- monoclinic Cd$_4$HfSnO$_8$ (#10), pressure: 5 GPa: PBE average volume per atom 12.9 Å3/atom
- MgSnN2 (P3m1): PBEsol average volume per atom 14.0 Å3/atom
- Ga4NSb3 (Amm2): PET-OMat-S (machine-learned potential) average volume per atom 24.9 Å3/atom
- L10 AuCu (P4/mmm): PET-OMat-S (machine-learned potential) average volume per atom 14.9 Å3/atom [experiment: volume 14.39 Å³/atom (diffraction)]
- cubic FeCo$_3$ (#221): optB88-vdW average volume per atom 11.0 Å3/atom
- Ti2MoWCN (Imm2): optB88-vdW average volume per atom 12.7 Å3/atom
- 1T-hafnium diselenide (#164): rev-vdW-DF2 average volume per atom 24.9 Å3/atom
- trigonal Sn$_4$SiGe$_3$ (#156): GFN1-xTB (tight binding) average volume per atom 28.3 Å3/atom